Simulation summary

SrMoTeO6 [P312], on the lattice of SrMnTeO6; MS-PBEl; theoretical E_gap: 1.02 eV
In3AlP2As2 [P3m1]; DFT-PBEsol; K_0: 65 GPa
Ba3Sc2Cu2O5S2 [I4/mmm]; MACE-MPA-0 (machine-learned potential) (remark: without LO-TO splitting); highest phonon wavenumber at q = 0 (without LO–TO splitting): 695 cm^-1
In5Ga3As8 [Pmm2], Pmm2 order with 54% unlike pairs; SCAN+rVV10 (remark: doubtful: it includes the strain energy of another functional's geometry); E_f: -0.30 eV/atom
BaInVF6 (barium indium vanadium fluoride) [P3m1], spins 120° spiral; DFT-r2SCAN; theoretical E_gap: 1.12 eV
Tl2MnSiS4 [I-42m], on the lattice of Tl2MnSiSe4; MS-B86bl; magnetic moment per atom: 0.00 μB/atom
B19 TiPt [Pmma]; MACE-MPA-0 (machine-learned potential); cell volume per atom: 15.6 Å3/atom [measured: TiPt (Pm-3m): volume 16.26 Å³/atom (diffraction)]
CuNb2Sb3 (copper niobium antimonide) [P-4m2]; DFT-r2SCAN; density ρ: 8.575 g/cc; ⟨d_NN⟩: 2.791 angstrom; lattice parameter a: 3.765 angstrom; lattice parameter c: 8.398 angstrom; average Nb-site bond length (9 nearest neighbors): 2.883 angstrom
NaVS2 [R3m], -1% uniaxial strain along [11-20]; DFT-r2SCAN (remark: not the ground state); magnetic moment per atom: 0.50 μB/atom
ZrAgSi2 (zirconium silver silicide) [P4/nmm]; DFT-r2SCAN; cell volume per atom: 17.0 Å3/atom
Na3Ag3Sb2 (sodium silver antimonide) [R-3m]; GW (G0W0 from r2SCAN); theoretical lowest direct bandgap: 0.994 eV; median photon energy hν for optical transitions: 2.495 eV
ZrPdSi (zirconium palladium silicide) [P-62m]; HISS+SOC; theoretical E_gap: 0.00 eV
TiCu3Al [Cmcm]; LAK (remark: doubtful: it includes the strain energy of another functional's geometry); E_f: -0.20 eV/atom
FeCo3Ge (iron cobalt germanide) [Cmcm], at 2 GPa; r2SCAN+rVV10; density of states within about 0.2 eV of the Fermi energy: 0.531 states/eV per atom; spin polarisation of the electronic states near the Fermi level: -37.93 %; largest single-site spin moment (m_max): 3.026 μ_B
Pb2Te3 (lead telluride) [P1]; SevenNet-l3i5 (machine-learned potential) (remark: without LO-TO splitting); highest phonon wavenumber at q = 0 (without LO–TO splitting): 153 cm^-1
Y3Cu4As4 (yttrium copper arsenide) [Immm]; DFT-r2SCAN; E_f: -0.85 eV/atom
Au5In2Sn2 [P-3m1], at 0.5 GPa; DFT-PBEsol (remark: doubtful); density of states within about 0.2 eV of the Fermi energy: 0.335 states/eV per atom
europium hydride chloride [P4/nmm], +1% uniaxial strain along [110], other dimensions held; MVS; largest single-site spin moment (m_max): 6.627 μ_B
Cs2NiBi2 intermetallic [Cmcm], on the lattice of Cs2PdBi2; DFT-HSE06; theoretical lowest direct bandgap: 1.305 eV
Au8In [I4/mmm]; MS-B86bl (remark: doubtful: it includes the strain energy of another functional's geometry); E_f: -0.06 eV/atom
CaCoF5 (calcium cobalt fluoride) [C2/m]; AK13; largest single-site spin moment (m_max): 3.194 μ_B
Pb2Cd3SnSe6 (lead cadmium tin selenide) [P3m1]; LAK; theoretical E_gap: 0.46 eV
AlB2-type hafnium diboride; AM05; density of states within about 0.2 eV of the Fermi energy: 0.104 states/eV per atom
Hf3Ni4 intermetallic [I4/mmm], on the lattice of Ti3Ni4; AM05; density of states within about 0.2 eV of the Fermi energy: 0.684 states/eV per atom